| crystal | space group | system | expt. | theory | remark | result |
|---|---|---|---|---|---|---|
| BaMgS2 | R-3m | - | - | PET-OMAD-S+D3(BJ) (machine-learned potential) | - | bulk modulus B0 62 GPa |
| Sc3SnGe | Pm-3m | - | - | PET-OMat-S (machine-learned potential) | - | isotropic aggregate VP 5.127 km/s; shear sound speed (polycrystalline) 2.946 km/s; Debye temperature from elastic constants 331.6 K |
| InH3 | P-3m1 | at 12 GPa | - | PBEsol | - | N(EF) 0.161 states/eV per atom; average Fermi velocity 7.763 10⁵ m/s |
| InNbC2 | P63mc | - | - | PBEsol | doubtful | εs 25.9 |
| Rb2AgSbCl6 | Fm-3m | (111)-plane biaxial strain: +1.2% | - | LDA | - | electron effective mass 0.35 m₀ |
| NaYPd10 | P6/mmm | +1.6% uniaxial strain along [0001], other dimensions held | - | PBEsol | - | near-Fermi-level density of states (DOS, window half-width ≈ 0.4 eV) 0.838 states/eV per atom; strain-induced change in total energy 3.464 meV per atom; uniaxial stress (+ tensile, − compressive) 4.021 GPa |
| Mg2Hg3Zn3S8 | P3m1 | +2% biaxial strain in the (0001) plane | - | PBE | - | mean atomic volume 23.9 A^3/atom |
| Pb8Se7Te | C2/m | (100)-plane biaxial strain: -1% | - | HSEsol | - | theoretical Eg^dir 0.569 eV |
| trigonal Te | P3221 | +0.8% [11-20] uniaxial strain | - | PBE+D3(BJ) | - | mean lateral strain ε_lat -0.212 % |
| Cd5Hg3Te8 | Pm | Pm-type order, 46% pairs of dissimilar atoms | - | HSE06 | doubtful: it includes the strain energy of another functional's geometry | energy relative to the Pm ordering with 33% unlike pairs 0.681 meV per atom |
| zinc-blende BP | F-43m | +0.75% biaxial strain in the (001) plane | - | PBE | - | strain-induced change in total energy 1.551 meV per atom; average in-plane normal stress (+ tensile, − compressive) 2.783 GPa |
| 1T-TiSe2 | - | (0001)-plane biaxial strain: -2% | - | LDA | - | lowest Γ-point phonon frequency excluding acoustic modes (imaginary reported as negative) 142.1 cm^-1 |
| TiSi | Cmmm | -1.5% biaxial strain in the (001) plane | - | optB88-vdW | - | mean atomic volume 14.5 A^3/atom |
| γ-La | - | at 2 GPa | La (Fm-3m) at ambient pressure: volume = 37.13 Å³/atom (diffraction) | MACE-MPA-0 (machine-learned potential) | - | mean atomic volume 34.6 A^3/atom |
| BaSrHf2O6 | P4/mmm | P4/mmm-type order, 67% pairs of dissimilar atoms | - | r2SCAN+rVV10 | doubtful: it includes the strain energy of another functional's geometry | energy relative to the P4/mmm ordering with 33% unlike pairs 1.950 meV per atom |
| C | R-3 | - | C (phase not stated): density = 2250 kg/m³ (293 K, not diamond) | r2SCAN | - | density ρ 3.546 g/cm3; mean NN distance 1.487 angstrom; lattice parameter a 6.348 angstrom; unit-cell parameter c 3.868 angstrom; minimum pair distance r_min around C sites 1.473 angstrom |
| MnFePt6 | Fm-3m | - | - | PBE | - | magnetic moment per atom 1.08 μ_B/atom |
| SnWO5 | I4mm | at 3 GPa | - | LDA | - | electron effective mass 1.24 m₀ |
| SnPbBr4 | P2/m | +5.4% [010]/[001] shear strain | - | rev-vdW-DF2 | - | electron effective mass 0.39 m₀ |
| Hf2VCN2 | Immm | +2.4% biaxial strain in (001), no Poisson relaxation | - | PBE | doubtful | near-Fermi-level density of states (DOS, window half-width ≈ 0.2 eV) 0.500 states/eV per atom; strain-induced change in total energy 24.74 meV per atom; average in-plane normal stress (+ tensile, − compressive) 14.23 GPa |
| SnPtSe4 | - | free-standing 2D crystal | - | HSE03 | - | CBM depth below vacuum 4.59 eV |
| RuZr2N3 | P-3m1 | - | - | PBEsol | - | E_f -1.23 eV/atom |
| Ag4PdNiSn2 | Pm | (001)-plane biaxial strain: +2% | - | PBEsol | - | lattice parameter a 4.954 angstrom; b-axis length 4.706 angstrom; unit-cell parameter c 5.797 angstrom; density ρ 10.25 g/cm3; mean NN distance 2.805 angstrom; shortest center-to-vertex distance in the Sn coordination polyhedron 2.767 angstrom |
| zinc-blende GaN | F-43m | - | GaN (P63mc): transverse speed of sound = 4.44 km/s (from the single-crystal elastic constants); GaN (wurtzite, P63mc): Debye temperature = 600 K | PET-OMAD-S (machine-learned potential) | - | shear sound speed (polycrystalline) 4.049 km/s; Debye temperature from elastic constants 596.0 K |